Task: estimate the PBE result for a neutral phosphorus-site vacancy (V_P) in rhombohedral Al2NP in R3m (supercell size: 28 atoms).
Answer: calculated maximum bandgap in the neighbourhood of the Fermi energy 0.334 eV and calculated energy gap between occupied and unoccupied states 0.049 eV

Q: What does PBE give for a neutral lithium-site vacancy (V_Li) in lithium fluoride (LiF) (supercell size: 32 atoms)?
A: The calculated maximum bandgap in the neighbourhood of the Fermi energy is 8.867 eV and the calculated energy gap between occupied and unoccupied states is 0.000 eV.
In the lab, undoped LiF (Fm-3m) shows a band gap of 13.6 eV (direct).

Q: What does HSE06@PBE give for tetragonal MgTaNbO6 in P-42_1m?
A: The calculated maximum bandgap in the neighbourhood of the Fermi energy is 4.371 eV and the calculated energy gap between occupied and unoccupied states is 4.371 eV.

Task: estimate the LDA result for neutral interstitial indium (In_i) in orthorhombic ordered In0.5Al0.5N in Pmn2_1 (supercell size: 32 atoms).
Answer: calculated maximum bandgap in the neighbourhood of the Fermi energy 0.961 eV and calculated energy gap between occupied and unoccupied states 0.000 eV
When In0.5Al0.5N (alloy, wurtzite, P63mc) is measured, the optical gap is 2.56 eV (film, sputtered on sapphire, degenerate n-type 10^20-10^21 cm-3, Burstein-Moss shifted).

Task: estimate the r2SCAN result for an oxygen-on-nitrogen substitution (O_N) in aluminium nitride (AlN) (x_O = 6.25%).
Answer: calculated maximum bandgap in the neighbourhood of the Fermi energy 4.472 eV and calculated energy gap between occupied and unoccupied states 0.000 eV
As measured, undoped AlN (wurtzite, P63mc) has a band gap of 6.2 eV (300 K, direct).

Q: What does r²SCAN0 give for hexagonal boron nitride (BN) in P-6m2?
A: The calculated maximum bandgap in the neighbourhood of the Fermi energy is 6.777 eV and the calculated energy gap between occupied and unoccupied states is 6.777 eV.
Experimentally, it has an optical gap of 6.04 eV (deep-UV cryogenic micro-photoluminescence of the exciton).

Q: What does PBE give for Hf substituting for Sc in thortveitite (Sc2Si2O7) in C2/m (1 in 6) (remark: doubtful: the moment doesn't fit the electron count, so bands are partly filled on this k-mesh)?
A: The calculated maximum bandgap in the neighbourhood of the Fermi energy is 4.355 eV and the calculated energy gap between occupied and unoccupied states is 0.000 eV.

Task: estimate the r2SCAN result for a neutral Al-on-In antisite in ScIn2AlN4 in C2/m (32-atom cell).
Answer: calculated maximum bandgap in the neighbourhood of the Fermi energy 2.160 eV and calculated energy gap between occupied and unoccupied states 2.160 eV

Task: estimate the LDA result for hexagonal ordered W0.25Mo0.75Se2 in P-6m2.
Answer: calculated maximum bandgap in the neighbourhood of the Fermi energy 0.782 eV and calculated energy gap between occupied and unoccupied states 0.782 eV

Q: What does LDA give for a neutral iron-on-phosphorus antisite (Fe_P) in orthorhombic FePI in Pmn2_1 (supercell size: 24 atoms)?
A: The calculated maximum bandgap in the neighbourhood of the Fermi energy is 0.273 eV and the calculated energy gap between occupied and unoccupied states is 0.273 eV.

Task: estimate the HSE06 result for a neutral bismuth-on-antimony antisite (Bi_Sb) in a sheet of BiSbSeTe2 (supercell size: 20 atoms).
Answer: calculated maximum bandgap in the neighbourhood of the Fermi energy 1.139 eV and calculated energy gap between occupied and unoccupied states 1.139 eV

Q: What does PBE+D3 give for Ag substituting for Si (site 2 of 4) in SiO2 in C2 (25% Ag)?
A: The calculated maximum bandgap in the neighbourhood of the Fermi energy is 3.203 eV and the calculated energy gap between occupied and unoccupied states is 0.099 eV.
As measured, undoped SiO2 (amorphous, fused silica) has a band gap of 9.0 eV (298 K).